Simulation summary

Calculations on tetragonal Ta₂NbC₃ [P4/nmm] with r2SCAN meta-GGA yield a phonon-limited basal-plane resistivity at 300 K of 19.18 micro-ohm cm, a phonon-induced electrical resistivity in the c direction at 300 K of 46.33 micro-ohm cm, an electron-phonon coupling constant λ of 0.824 and an electron mean free path λ (300 K) of 4.210 nm.
Calculations on trigonal WNbCSn [P3̄m1] with r2SCAN meta-GGA yield a phonon-limited basal-plane resistivity at 300 K of 36.21 micro-ohm cm, a phonon-induced electrical resistivity in the c direction at 300 K of 64.10 micro-ohm cm, an electron-phonon coupling constant λ of 0.868 and an electron mean free path λ (300 K) of 3.113 nm.
Calculations on rhombohedral Ta₂W₃Mo₂ [R3̄m] with r2SCAN meta-GGA yield a phonon-limited basal-plane resistivity at 300 K of 5.141 micro-ohm cm, a phonon-induced electrical resistivity in the c direction at 300 K of 6.432 micro-ohm cm, an electron-phonon coupling constant λ of 0.195 and an electron mean free path λ (300 K) of 20.82 nm.
Calculations on tetragonal Ta₂RhNiCu₂Al₂ [P4̄m2] (lattice parameters set to Hf₂RhNiCu₂Al₂ values) with DFT (PBEsol) yield a phonon-limited basal-plane resistivity at 300 K of 58.52 micro-ohm cm, a phonon-induced electrical resistivity in the c direction at 300 K of 67.25 micro-ohm cm, an electron-phonon coupling constant λ of 0.462 and an electron mean free path λ (300 K) of 3.714 nm.
Calculations on tetragonal LaLuH₄ [P4/mmm] ((1+1) SL) with r2SCAN meta-GGA yield a phonon-limited basal-plane resistivity at 300 K of 24.03 micro-ohm cm, a phonon-induced electrical resistivity in the c direction at 300 K of 24.37 micro-ohm cm, an electron-phonon coupling constant λ of 0.378 and an electron mean free path λ (300 K) of 9.548 nm.
Calculations on ZrNb5N6 [P-6m2] with r2SCAN meta-GGA yield a phonon-limited basal-plane resistivity at 300 K of 26.14 micro-ohm cm, a phonon-induced electrical resistivity in the c direction at 300 K of 39.62 micro-ohm cm, an electron-phonon coupling constant λ of 0.231 and an electron mean free path λ (300 K) of 10.85 nm.
Calculations on RuO2 [P42/mnm] with r2SCAN meta-GGA yield a phonon-limited basal-plane resistivity at 300 K of 30.11 micro-ohm cm, a phonon-induced electrical resistivity in the c direction at 300 K of 36.11 micro-ohm cm, an electron-phonon coupling constant λ of 0.620 and an electron mean free path λ (300 K) of 5.499 nm. Experimentally, RuO2 (P42/mnm) has a resistivity of 35 μΩ cm and a resistivity of 36 μΩ cm (along c, 295 K, AC four-probe).
With r2SCAN meta-GGA, we obtain for tetragonal MoCu₃ [P4/mmm] a phonon-limited basal-plane resistivity at 300 K of 7.645 micro-ohm cm, an electron-phonon coupling constant λ of 0.391 and an electron mean free path λ (300 K) of 11.05 nm.
With r2SCAN meta-GGA, we obtain for rhombohedral ZrW₂N₃ [R32] (lattice parameters set to TiW₂N₃ values) a phonon-limited basal-plane resistivity at 300 K of 24.90 micro-ohm cm, a phonon-induced electrical resistivity in the c direction at 300 K of 39.20 micro-ohm cm, an electron-phonon coupling constant λ of 0.558 and an electron mean free path λ (300 K) of 4.944 nm.
Calculations on hexagonal Si₂CGe [P6₃mc] (-1.5% biaxial strain parallel to (0001)) with r2SCAN meta-GGA yield a phonon-limited basal-plane resistivity at 300 K of 34.31 micro-ohm cm, a phonon-induced electrical resistivity in the c direction at 300 K of 71.91 micro-ohm cm, an electron-phonon coupling constant λ of 0.377 and an electron mean free path λ (300 K) of 7.349 nm.
With r2SCAN meta-GGA, we obtain for rhombohedral Sr₂AuAl [R3m] (lattice parameters set to Sr₂PdAl values) a phonon-limited basal-plane resistivity at 300 K of 31.95 micro-ohm cm, a phonon-induced electrical resistivity in the c direction at 300 K of 101.5 micro-ohm cm, an electron-phonon coupling constant λ of 0.503 and an electron mean free path λ (300 K) of 4.756 nm.
Calculations on tetragonal Y₂CdCu₃ [P4mm] with r2SCAN meta-GGA yield a phonon-limited basal-plane resistivity at 300 K of 17.25 micro-ohm cm, a phonon-induced electrical resistivity in the c direction at 300 K of 43.95 micro-ohm cm, an electron-phonon coupling constant λ of 0.253 and an electron mean free path λ (300 K) of 11.03 nm.
Calculations on tetragonal CaAg₂GeSi [I4mm] with r2SCAN meta-GGA yield a phonon-limited basal-plane resistivity at 300 K of 12.32 micro-ohm cm, a phonon-induced electrical resistivity in the c direction at 300 K of 7.666 micro-ohm cm, an electron-phonon coupling constant λ of 0.270 and an electron mean free path λ (300 K) of 15.50 nm.
With DFT (PBEsol), we obtain for hexagonal Ti₂ZrMoN₄ [P6̄m2] (remark: doubtful) a phonon-limited basal-plane resistivity at 300 K of 73.91 micro-ohm cm, a phonon-induced electrical resistivity in the c direction at 300 K of 498.2 micro-ohm cm, an electron-phonon coupling constant λ of 0.992 and an electron mean free path λ (300 K) of 1.317 nm.
With r2SCAN meta-GGA, we obtain for hexagonal TiAuIn [P6₃/mmc] (remark: doubtful: a missing or small moment may come from starting with too little spin, or none) a phonon-limited basal-plane resistivity at 300 K of 96.76 micro-ohm cm and a phonon-induced electrical resistivity in the c direction at 300 K of 25.23 micro-ohm cm.
Calculations on CaRhZn2 [R3m] (on the lattice of CaAgZn2) with r2SCAN meta-GGA yield a phonon-limited basal-plane resistivity at 300 K of 18.39 micro-ohm cm, a phonon-induced electrical resistivity in the c direction at 300 K of 58.08 micro-ohm cm, an electron-phonon coupling constant λ of 0.486 and an electron mean free path λ (300 K) of 6.432 nm.
With r2SCAN meta-GGA, we obtain for tetragonal SrAg₅Ga [I4̄m2] a phonon-limited basal-plane resistivity at 300 K of 23.74 micro-ohm cm, a phonon-induced electrical resistivity in the c direction at 300 K of 29.98 micro-ohm cm, an electron-phonon coupling constant λ of 0.478 and an electron mean free path λ (300 K) of 7.249 nm.
Calculations on Zr2In2N [R-3m] with r2SCAN meta-GGA yield a phonon-limited basal-plane resistivity at 300 K of 26.89 micro-ohm cm, a phonon-induced electrical resistivity in the c direction at 300 K of 55.20 micro-ohm cm, an electron-phonon coupling constant λ of 0.485 and an electron mean free path λ (300 K) of 5.746 nm.
With r2SCAN meta-GGA, we obtain for Zr4HfRu [P4/mmm] a phonon-limited basal-plane resistivity at 300 K of 30.55 micro-ohm cm, a phonon-induced electrical resistivity in the c direction at 300 K of 113.0 micro-ohm cm, an electron-phonon coupling constant λ of 0.677 and an electron mean free path λ (300 K) of 3.057 nm.
Calculations on SrScZn2Ga2 [P-3m1] (on the lattice of SrYZn2Ga2) with r2SCAN meta-GGA yield a phonon-limited basal-plane resistivity at 300 K of 25.32 micro-ohm cm, a phonon-induced electrical resistivity in the c direction at 300 K of 51.31 micro-ohm cm, an electron-phonon coupling constant λ of 0.374 and an electron mean free path λ (300 K) of 7.597 nm.
With r2SCAN meta-GGA, we obtain for BaRhAg2 [R3m] a phonon-limited basal-plane resistivity at 300 K of 8.802 micro-ohm cm, a phonon-induced electrical resistivity in the c direction at 300 K of 55.77 micro-ohm cm, an electron-phonon coupling constant λ of 0.194 and an electron mean free path λ (300 K) of 14.09 nm.
Calculations on hexagonal Ta₄AlC₂As [P6̄m2] with r2SCAN meta-GGA yield a phonon-limited basal-plane resistivity at 300 K of 15.56 micro-ohm cm, a phonon-induced electrical resistivity in the c direction at 300 K of 87.76 micro-ohm cm, an electron-phonon coupling constant λ of 0.415 and an electron mean free path λ (300 K) of 7.513 nm.
Calculations on rhombohedral Hf₂GaC [R3m] with r2SCAN meta-GGA yield a phonon-limited basal-plane resistivity at 300 K of 13.95 micro-ohm cm, a phonon-induced electrical resistivity in the c direction at 300 K of 115.8 micro-ohm cm, an electron-phonon coupling constant λ of 0.277 and an electron mean free path λ (300 K) of 11.00 nm.
Calculations on rhombohedral Nb₃Mo₃SnGe [R3] with DFT (PBEsol) yield a phonon-limited basal-plane resistivity at 300 K of 52.45 micro-ohm cm, a phonon-induced electrical resistivity in the c direction at 300 K of 50.03 micro-ohm cm, an electron-phonon coupling constant λ of 0.412 and an electron mean free path λ (300 K) of 4.186 nm.
Calculations on tetragonal CaYZn [I4mm] with r2SCAN meta-GGA yield a phonon-limited basal-plane resistivity at 300 K of 59.02 micro-ohm cm, a phonon-induced electrical resistivity in the c direction at 300 K of 51.52 micro-ohm cm, an electron-phonon coupling constant λ of 0.375 and an electron mean free path λ (300 K) of 3.780 nm.
Calculations on tetragonal Rh₂AgZn₃ [P4/mmm] with r2SCAN meta-GGA yield a phonon-limited basal-plane resistivity at 300 K of 5.416 micro-ohm cm, a phonon-induced electrical resistivity in the c direction at 300 K of 7.708 micro-ohm cm, an electron-phonon coupling constant λ of 0.143 and an electron mean free path λ (300 K) of 26.06 nm.
Calculations on Hf2V3NbN6 [P-6m2] (on the lattice of Hf2Ta3NbN6) with r2SCAN meta-GGA yield a phonon-limited basal-plane resistivity at 300 K of 58.68 micro-ohm cm, a phonon-induced electrical resistivity in the c direction at 300 K of 344.9 micro-ohm cm, an electron-phonon coupling constant λ of 0.496 and an electron mean free path λ (300 K) of 3.034 nm.
With DFT (PBEsol), we obtain for tetragonal Ti₃B₂ [P4/mbm] a phonon-limited basal-plane resistivity at 300 K of 41.40 micro-ohm cm, a phonon-induced electrical resistivity in the c direction at 300 K of 47.08 micro-ohm cm, an electron-phonon coupling constant λ of 0.696 and an electron mean free path λ (300 K) of 2.168 nm.
With r2SCAN meta-GGA, we obtain for TiVAs [P4/nmm] a phonon-limited basal-plane resistivity at 300 K of 29.70 micro-ohm cm, a phonon-induced electrical resistivity in the c direction at 300 K of 120.7 micro-ohm cm, an electron-phonon coupling constant λ of 0.431 and an electron mean free path λ (300 K) of 6.550 nm.
With r2SCAN meta-GGA, we obtain for hexagonal Ti₄Al₃ [P6/mmm] a phonon-limited basal-plane resistivity at 300 K of 32.04 micro-ohm cm, a phonon-induced electrical resistivity in the c direction at 300 K of 15.22 micro-ohm cm, an electron-phonon coupling constant λ of 0.249 and an electron mean free path λ (300 K) of 8.075 nm.
Calculations on tetragonal TaV [P4/mmm] ((3+3) SL) with r2SCAN meta-GGA yield a phonon-limited basal-plane resistivity at 300 K of 26.84 micro-ohm cm, a phonon-induced electrical resistivity in the c direction at 300 K of 51.08 micro-ohm cm, an electron-phonon coupling constant λ of 1.276 and an electron mean free path λ (300 K) of 1.899 nm. Experimentally, Ta0.5V0.5 (alloy, Im-3m) has an electron–phonon coupling constant of 0.558 (by McMillan's formula, McMillan formula).
Calculations on rhombohedral Au₂In₂SnSb [R3m] with r2SCAN meta-GGA yield a phonon-limited basal-plane resistivity at 300 K of 19.51 micro-ohm cm, a phonon-induced electrical resistivity in the c direction at 300 K of 22.46 micro-ohm cm, an electron-phonon coupling constant λ of 0.567 and an electron mean free path λ (300 K) of 7.849 nm.